{"formula": "Ti2Pt3", "sg": "Cmcm", "xc": "r²SCAN", "formation enthalpy [eV atom⁻¹]": -1.00}
{"formula": "Hf2O", "sg": "Pnnm", "case": "(101) surface", "xc": "r²SCAN", "surface energy σ [J/m^2]": 2.04}
{"formula": "SnRh2La2", "sg": "C2/c, no. 15", "case": "(101) surface", "xc": "r²SCAN", "work function [eV]": 3.27}
{"formula": "SrUO4", "sg": "R-3m", "xc": "HSE", "HSE06 maximum zone-center phonon frequency without the non-analytical term correction [1/cm]": 722, "HSE06 Raman efficiency of the most intense line above 50 cm⁻¹ [10⁻⁹ per cm and steradian]": 859.6, "total Raman dS/dΩ (HSE06, non-LO modes with ω > 50 cm⁻¹) [10⁻⁹ per cm and steradian]": 1639.1, "area of the most intense Raman band as a percentage of the total spectral area (HSE06) [%]": 52, "frequency of the highest-intensity Raman-active mode at the HSE06 level [1/cm]": 517}
{"formula": "PbBa2TeO6", "sg": "C2/m, no. 12", "xc": "HSE", "high-frequency dielectric constant ε∞": 4.34, "min. optical phonon freq. (Γ point) [1/cm]": 62, "highest phonon frequency at Γ with the non-analytical term correction [1/cm]": 689}
{"formula": "tetragonal strontium nickel molybdate", "xc": "r²SCAN", "maximum magnetic moment on an individual atom [μ_B]": 1.65, "saturation magnetic polarisation Js [T]": 0.00, "E(lowest non-FM order) − E(FM) [meV per magnetic atom]": -32, "expt.": "ordered moment 1.92 μB (for Ni, 2 K, neutron powder diffraction)"}
{"formula": "HgIn4P4S", "sg": "Cm", "xc": "HSE", "calculated electronic band gap [eV]": 1.29}
{"formula": "InCd2LiTe4", "sg": "I-42m, no. 121", "xc": "r²SCAN+rVV10", "shear modulus G [GPa]": 13, "elastic modulus [GPa]": 34}